crystal	space group	method	remark	formation energy [eV per atom]	experiment
Cs2Hg6S7	P42nm	r2SCAN	-	-0.5	-
spinel CuRh2S4	Fd-3m	r2SCAN	-	-0.6	-
PdTe2	P-3m1	optB88-vdW	-	-0.3	formation enthalpy -75.75 kJ/mol (298.15 K, solution calorimetry)
filled skutterudite CeFe4P12	Im-3	vdW-DF3-opt2	-	-0.7	-
Cr2 K3 P3 S12	P21/c	PBE+D3	it relaxed far from the starting structure	-0.7	-
Ba1 F4 Mg1	Cmc21	PBE+D3	-	-3.8	-
K2WO4	C2/m	PET-MAD (a learned potential that was trained on r2SCAN), at its own relaxed structure and not DFT's	-	-2.4	formation enthalpy -1510.3 kJ/mol
cubic Rb2TeI6	-	LAK	-	-0.8	-
ThS	Fm-3m	revTPSS	-	-1.9	formation enthalpy -418.7 kJ/mol (face-centred cubic)
Bi2 Ca1 Mg2	P-3m1	vdW-DF-cx	-	-0.6	-
wolframite-type ZnWO4	-	HSE06, corrected for spin-orbit coupling	-	-1.9	formation enthalpy -1273.8 kJ/mol (monoclinic, 298 K)
CrB-type ZrNi	-	PET-OMATPES (a learned potential that was trained on r2SCAN), at its own relaxed structure and not DFT's	-	-0.5	formation enthalpy -97.1 kJ/mol (powder, calorimetry)
InBr3	C2/m	LDA	-	-0.8	formation enthalpy -428.9 kJ/mol (298.15 K)
Na2 O12 Se4 Zn3	C2/c	PBE	-	-1.2	-
skutterudite CoAs3	-	PBE	-	-0.3	-
Au3 Hf1	Pmmn	r2SCAN+rVV10	-	-0.5	-